CaPbSn2O6 (calcium lead tin oxide) [P4/mmm] / SevenNet-0 (machine-learned potential) / volume 13.7 Å³/atom
Ta2S5 (tantalum sulfide) [C2/c] / r2SCAN / volume 22.0 Å³/atom
Au3O2 (gold oxide) [R-3m] / r2SCAN / volume 16.5 Å³/atom
intermetallic BaAg2Sn2 [Fmmm] / r2SCAN / volume 27.0 Å³/atom; vs expt.: BaAg2Sn2 (I4/mmm): volume = 26.26 Å³/atom (diffraction)
Cu3InTiSe4 (copper indium titanium selenide) [P-43m] / LDA / volume 22.8 Å³/atom
intermetallic V6CrOsRu4 [Immm] / PET-OMat-S (machine-learned potential) / volume 13.4 Å³/atom
intermetallic NbPtCuNi3 [R3m] / r2SCAN / volume 12.3 Å³/atom
SnSb3Te6 [Cm] / r²SCAN+D3(BJ) / volume 32.3 Å³/atom
Fe3Co2NiGe3 (iron cobalt nickel germanide) [Amm2] / r2SCAN / volume 12.4 Å³/atom
intermetallic Nb2Mo4IrRh [Pm] / r2SCAN / volume 15.8 Å³/atom
intermetallic Ti5NiGa4 [P4/mmm] / PBEsol / volume 14.6 Å³/atom
MgZn2N2 [P-3m1] / PET-OMat-S (machine-learned potential) / volume 11.2 Å³/atom
Si2Sb2TeS5 [P1] / r²SCAN+D3(BJ) / volume 25.0 Å³/atom
BaPt2P [Fddd] / HSE06 / volume 26.2 Å³/atom
Lu2Te3 (lutetium telluride) [R-3] / PBEsol / volume 32.3 Å³/atom
intermetallic MgZrPdZn [F-43m] / r²SCAN+SOC / volume 17.3 Å³/atom